{"compound": "Mn", "space_group": "Fm-3m", "system": "(311) surface, 13.6 Å film", "method": "DFT (PBEsol)", "remark": "doubtful", "density of states within about 0.2 eV of the Fermi energy [states/eV per atom]": 1.448}
{"compound": "(001) rock-salt YN surface", "system": "9.8 Å thick", "measured": "bulk YN (Fm-3m): smallest direct gap 1.45 eV (powder, optical absorption edge)", "method": "HSE06@PBE", "calculated E_g (direct) [eV]": 1.404}
{"compound": "HfZrO4 (hafnium zirconium oxide)", "space_group": "No. 65", "system": "neutral vacant Hf site (VHf), 24-atom host supercell, chemical potentials taken from the elemental phases", "method": "r2SCAN meta-GGA", "remark": "doubtful: it includes the strain energy of another functional's geometry", "E_form [eV]": 18.36}
{"compound": "Y3LuO6 (yttrium lutetium oxide)", "space_group": "No. 8", "method": "MACE-MPA-0 (machine-learned potential)", "enthalpy of formation [eV atom⁻¹]": -3.67}
{"compound": "TiSnS4 (titanium tin sulfide)", "space_group": "No. 74", "system": "(110)-oriented surface, 5.1 Å thick", "method": "DFT (PBE)", "electron affinity χ [eV]": 5.18}
{"compound": "CrB-type VB", "space_group": "No. 63", "measured": "volume 9.16 Å³/atom (295 K, diffraction)", "method": "SevenNet-0 (machine-learned potential)", "volume per atom [A^3/atom]": 9.1}
{"compound": "Hf2TiC3 (hafnium titanium carbide)", "space_group": "No. 71", "method": "SevenNet-0 (machine-learned potential)", "enthalpy of formation [eV atom⁻¹]": -0.93}
{"compound": "(111) body-centered cubic Ta surface", "system": "12.5 Å thick", "method": "DFT-LDA", "density of states within about 0.2 eV of the Fermi energy [states/eV per atom]": 1.147}
{"compound": "(010) alpha-ZrSi surface", "space_group": "No. 62", "system": "9.5 Å thick", "method": "r2SCAN meta-GGA", "remark": "doubtful: it includes the strain energy of another functional's geometry", "surface energy γ [J/m²]": 1.85}
{"compound": "(10-10) 4H-ZnS surface", "system": "13.3 Å thick", "measured": "bulk ZnS (4H, P63mc): band gap 3.85 eV", "method": "PBEsol+D3", "calculated electronic band gap [eV]": 2.04}
{"compound": "Ca3CO", "space_group": "No. 221", "method": "DFT (PBE)", "G_Hill [GPa]": 50.88, "Hill-averaged Young's modulus [GPa]": 120.7, "elastic constant C11 [GPa]": 158.7, "elastic constant C12 [GPa]": 16.59, "elastic constant C44 [GPa]": 40.59, "Poisson's ratio (Hill)": 0.186}
{"compound": "AgCd2AlTe4 (silver cadmium aluminum telluride)", "space_group": "No. 25", "system": "neutral Te antisite on the Cd site (TeCd), periodic cell with 32 atoms", "method": "DFT (PBEsol)", "remark": "doubtful: the average over energy may be far from the value at the Fermi level itself, and can even change the other way", "density of states within about 0.4 eV of the Fermi energy [states/eV per atom]": 0.056}
{"compound": "FeSi-type OsSi", "space_group": "No. 198", "system": "Co on the Os site (CoOs), 25% Co doping", "method": "HSE06 hybrid DFT", "calculated HOMO-LUMO gap [eV]": 0.000, "cell spin magnetic moment [μ_B]": 1, "max. atomic spin moment m_s [μ_B]": 1.444}
{"compound": "IrO2", "space_group": "P42/mnm", "system": "(100) surface, 11.4 Å film", "method": "DFT (PBE)", "workfunction [eV]": 6.17}
{"compound": "MnCo intermetallic", "space_group": "No. 221", "system": "(110)-oriented surface, 6.0 Å thick", "method": "PET-OMat-S (machine-learned potential)", "surface energy γ [J/m²]": 2.42}
{"compound": "Ge2Si3", "space_group": "No. 8", "system": "B on the Si site (BSi) (next to 1 Ge and 3 Si), 1 out of 18", "method": "LAK", "remark": "doubtful: it includes the strain energy of another functional's geometry", "substitutional energy [eV]": 1.09}
{"compound": "(11-20) Ca4Sb2Se surface", "space_group": "No. 187", "system": "9.9 Å thick", "method": "DFT (PBE)", "ionisation energy [eV]": 1.42}
{"compound": "Li2Al2SeS3", "space_group": "Pm", "method": "DFT (PBE)", "remark": "doubtful", "directionally averaged hole effective mass (harmonic mean) [m₀]": 0.916}
{"compound": "CoPd", "space_group": "R-3m", "measured": "Co0.5Pd0.5 (alloy, Fm-3m): ordered moment 1.97 μB (for Co, magnetic diffuse neutron scattering)", "method": "DFT-LDA", "density of states within about 0.2 eV of the Fermi energy [states/eV per atom]": 1.211, "mean Fermi velocity ⟨v_F⟩ [10⁵ m/s]": 3.266, "spin polarisation near the Fermi level [%]": -76.61, "max. atomic spin moment m_s [μ_B]": 1.877}
{"compound": "CrSBr", "space_group": "No. 59", "system": "free-standing 2D crystal, 2 ML", "method": "DFT-LDA", "max. atomic spin moment m_s [μ_B]": 3.205}
{"compound": "CaBe2Ge2 (calcium beryllium germanide)", "space_group": "No. 129", "system": "(100)-oriented surface, 4.0 Å thick", "method": "PW91", "workfunction [eV]": 3.83}
{"compound": "cubic Laves phase Al2Ca", "method": "TPSS", "density of states within about 0.4 eV of the Fermi energy [states/eV per atom]": 0.514}
{"compound": "Ge2SiC", "space_group": "No. 156", "method": "GFN1-xTB (tight binding)", "density of states within about 0.4 eV of the Fermi energy [states/eV per atom]": 0.149}
{"compound": "Ga2AlSb3", "space_group": "Imm2", "system": "(100) surface, 6.5 Å film", "method": "r2SCAN meta-GGA", "ionisation energy [eV]": 4.92}